1. hexagonal Rb$_{3}$Sb: r²SCAN electronic band gap at the r2SCAN level without SOC 0.48 eV [measured: Rb3Sb (cubic): band gap = 1.0 eV (p-type)]
2. CaAuIn (space group P6$_{3}$/mmc): r²SCAN ρ × λ (worst axis) 15.8 ×10⁻¹⁶ Ω m²
3. Cs3Mg2HgF9 (space group P-3m1): r²SCAN computed direct gap E$_{g}$^dir 4.05 eV, computed fundamental gap including spin–orbit effects 3.89 eV
4. KVOF$_{4}$ (space group P2$_{1}$/c): r²SCAN atomic volume 14.4 A^3/atom [measured: volume = 14.67 Å³/atom (diffraction)]
5. Y$_{3}$RuZn$_{8}$ (space group R3m): r²SCAN imaginary part of the interband dielectric function at 3 eV 14, imaginary part of the interband dielectric function at 5 eV 7.9
6. CaAcReO$_{6}$ (space group P312): r²SCAN V$_{zz}$(Re) 0.68 ×10²¹ V/m², η of the EFG at Re 0.00, unsigned quadrupole coupling constant (QCC) of Re 31.8 MHz, highest-frequency Re NQR line 9.55 MHz, V$_{zz}$(O) 1.90 ×10²¹ V/m², η of the EFG at O 0.21
7. Li$_{10}$PbSi$_{2}$O$_{10}$ (space group C2/m): r²SCAN formation enthalpy -2.36 eV per atom
8. Li$_{2}$AgNpCl$_{8}$ (space group P-1), 237Np Mössbauer effect: r²SCAN Np IS vs. NpAl$_{2}$ -6 mm/s
9. Sr2PdZn4Ga3 (space group P-4m2): r²SCAN Ga 4p orbital occupancy per atom 3.2, band center ε_4p − E$_{F}$ of occupied Ga states -2.26 eV
10. NaVTe$_{2}$ (space group C2/m): r²SCAN+rVV10 mean net atomic charge of Na from Bader analysis 0.84 e, mean net atomic charge of V from Bader analysis 1.19 e, mean net atomic charge of Te from Bader analysis -1.01 e
11. PtCu$_{8}$ (space group I4/mmm): r²SCAN K$_{0}$ 175 GPa
12. Sc$_{4}$IrZn$_{2}$Ga (space group R-3m): r²SCAN imaginary part of the interband dielectric function at 0.5 eV 59, imaginary part of the interband dielectric function at 0.75 eV 37, imaginary part of the interband dielectric function at 1 eV 28, imaginary part of the interband dielectric function at 1.25 eV 22, imaginary part of the interband dielectric function at 1.5 eV 20, imaginary part of the interband dielectric function at 2 eV 17
13. Sb$_{2}$O$_{2}$S (space group P2$_{1}$/m): HSE computed energy band gap 2.97 eV
14. Tl$_{2}$InAlF$_{6}$ (space group R-3): r²SCAN In 5p orbital occupancy per atom 0.5, band center ε_5p − E$_{VBM}$ of occupied In states -4.64 eV, Al 3p orbital occupancy per atom 0.5, band center ε_3p − E$_{VBM}$ of occupied Al states -5.38 eV, F 2p orbital occupancy per atom 5.6, band center ε_2p − E$_{VBM}$ of occupied F states -4.06 eV
15. CeZnSn (space group P6$_{3}$/mmc), 119Sn Mössbauer effect: r²SCAN tin isomer shift referenced to SnO$_{2}$ or CaSnO$_{3}$ 1.76 mm/s, η of the EFG at Sn 0.00
16. Ca$_{3}$Cu$_{3}$Si (space group C2/m): r²SCAN imaginary part of the interband dielectric function at 3 eV 6.2, imaginary part of the interband dielectric function at 5 eV 4.4
17. Nb$_{2}$Rh$_{3}$Pt (space group Cmmm): r²SCAN N(E$_{F}$) with SOC 0.76 per eV per atom, cohesive energy per atom with spin-orbit coupling (SOC) 6.17 eV per atom
18. CeSeBr (space group P2$_{1}$/c): HSE computed energy band gap 3.24 eV
19. Ti2MnIr2CuAl2 (space group P-4m2), 193Ir Mössbauer spectrum: r²SCAN average isomer shift relative to Ir metal 1.22 mm/s
20. PtAu3 (space group I4/mmm): r²SCAN N(E$_{F}$) with SOC 0.31 per eV per atom
21. Rb$_{2}$UOCl$_{5}$ (space group I4mm): r²SCAN+U unsigned quadrupole coupling constant (QCC) of O 0.022 MHz, highest-frequency O NQR line 0.007 MHz
22. Cs$_{2}$H$_{6}$TeO$_{6}$Cl$_{2}$ (space group P2$_{1}$/c): r²SCAN K$_{0}$ 19 GPa
23. Y12Fe3In2 (space group I4/mmm): r²SCAN shortest Fe–Fe bond length 2.33 Å, first-neighbor distance r(Y–Fe) 2.90 Å, first-neighbor distance r(Y–In) 3.15 Å
24. In2Ga3Sn2 (space group P-1): r²SCAN width of the energy range where the principal components of Re ε differ in sign 0.00 eV, mean imaginary part of the interband dielectric function from 800 to 2500 nm 85